Computed values

r²SCAN gives copper(I) tetrabromoaluminate (CuAlBr₄) (No. 82) a computed energy band gap of 2.9 eV. When CuAlBr4 (P-42c) is measured, the optical gap is 4.39 eV (powder, diffuse reflectance onset).
GW (G₀W₀@r²SCAN) predicts that NiTa₂Cl₁₂ (No. 2) (-1.2% uniaxial strain along [100]) has a computed energy band gap of 4.1 eV.
PBEsol gives CaIrO3-type magnesium metagermanate (+1% biaxial strain in the (100) plane) a computed energy band gap of 2.6 eV. In experiments on unstrained MgGeO3 (Pbca), the optical gap is 5.68 eV (polycrystal, 295 K, diffuse reflectance).
TM predicts that CsZnBiBr6 (P-31c) has a computed energy band gap of 3.6 eV.